DFT results

| Crystal | Symmetry | System | experiment | Functional | Remark | Result |
|---|---|---|---|---|---|---|
| Al1 Ge2 In1 O7 | Imma | - | - | DFT-HSE06 | - | average volume per atom 9.8 Å^3/atom |
| NaPSe3 | C2/m | (110) surface, 12.0 Å film | - | PBEsol+D3(BJ) | - | conduction band minimum below the vacuum level 4.18 eV |
| In1 Pd3 | P6₃/mmc | - | In1 Pd3 (I4/mmm): formation enthalpy = -212.6 kJ/mol (powder, 320 K, liquid-tin solution calorimetry) | r2SCAN+SOC | - | formation energy from the elements -0.48 eV per atom |
| Ru3 Si2 Zn1 | P4/mmm | - | - | MS-PBEl | - | density of states N(E) averaged over approximately E_F ± 0.2 eV 0.630 states/eV per atom |
| layered perovskite Sr₂Nb₂O₇ | Cmc2₁ | - | - | SOGGA11 | doubtful: it includes the strain energy of another functional's geometry | formation energy from the elements -2.58 eV per atom |
| O2 Ti5 (001) surface | C2/c | 5.4 Å thick | - | DFT-r2SCAN | - | E_vac − E_F 3.11 eV |
| Bi2 Mg1 O4 (010) surface | C2/m | 8.4 Å thick | - | PBEsol+D3(BJ) | - | calculated lowest direct bandgap 2.230 eV |
| Ti2WRh | P4/mmm | (110) surface, 4.4 Å film | - | DFT-PBEsol | - | E_vac − E_F 4.12 eV |